Simulation summary

r2SCAN meta-GGA run on TiPdCuAu (I-4m2) finished: E_form = -0.38 eV/atom
PET-OMat-S (machine-learned potential) run on Ta₃NbPt (Cm, no. 8) finished: E_form = -0.27 eV/atom
AM05 run on SnS2 (Pbcn) finished: E_form = -0.18 eV/atom; vs measured: SnS2 (P-3m1): formation enthalpy = -153.6 kJ/mol (298 K)
r2SCAN meta-GGA run on RbKPb₂Sb₂ (P4mm, no. 99) finished: E_form = -0.37 eV/atom
optB88-vdW run on calcium zirconium oxide (Cmcm, no. 63) finished: E_form = -3.68 eV/atom; vs measured: CaZrO3 (Pnma): formation enthalpy = -1776 kJ/mol (powder, 298.15 K, hydrofluoric acid solution calorimetry)
DFT-LDA run on HfSnS₄ (I4̄, no. 82) (remark: doubtful: it relaxed to a cell whose proportions differ from the given one's by over 8%) finished: E_form = -0.80 eV/atom
r2SCAN meta-GGA run on Pb₂Ge₃Si₃ (Amm2, no. 38) finished: E_form = 0.25 eV/atom
HSE06 hybrid DFT run on ZrRuN (P4/nmm) finished: E_form = -1.12 eV/atom
r2SCAN meta-GGA run on CaLa7Zn2 (Amm2) finished: E_form = -0.10 eV/atom
HSE06 hybrid DFT run on Li₂Tl₂STe₃ (C2, no. 5) finished: E_form = -0.59 eV/atom
PET-OMAD-S (machine-learned potential) run on Cd₅S₃SeTe (Imm2, no. 44) finished: E_form = -0.55 eV/atom
DFT (PBEsol) run on Cs₂SeF₂Br₄ (I4/mmm, no. 139) finished: E_form = -1.49 eV/atom
rSCAN run on A15 V₃Ge (Pm3̄n, no. 223) finished: E_form = -0.38 eV/atom; vs measured: formation enthalpy = -141.2 kJ/mol, or -0.3659 eV/atom (cubic, 298 K)
DFT-LDA run on Cd₄S₂SeTe (P4mm, no. 99) finished: E_form = -0.43 eV/atom
r2SCAN meta-GGA run on Ba₂FeH₆ (Fm3̄m, no. 225) finished: E_form = -0.54 eV/atom
rev-vdW-DF2 run on TiTaSi₄ (F222, no. 22) finished: E_form = -0.46 eV/atom
MACE-MPA-0 (machine-learned potential) run on HfZrPd₄ (F4̄3m, no. 216) finished: E_form = -0.46 eV/atom
r2SCAN meta-GGA run on Sr₂BN₂H (R3̄m, no. 166) finished: E_form = -1.10 eV/atom
DFT (PBEsol) run on BeCdSn₂P₄ (I4̄, no. 82) finished: E_form = -0.14 eV/atom
r2SCAN+SOC run on CaAu₃Si (I4mm, no. 107) finished: E_form = -0.56 eV/atom
HSE06 hybrid DFT run on LiLaS₂ (I4₁/amd, no. 141) finished: E_form = -2.00 eV/atom
r2SCAN meta-GGA run on Cd₂BeZnS₃Se (Pm, no. 6) finished: E_form = -0.86 eV/atom
PET-OMat-S (machine-learned potential) run on ZrTiV₁₀ (C2/m, no. 12) finished: E_form = 0.09 eV/atom
revTPSS run on Sn₂C₃Si₃ (R3m, no. 160) (remark: doubtful: it includes the strain energy of another functional's geometry) finished: E_form = 1.06 eV/atom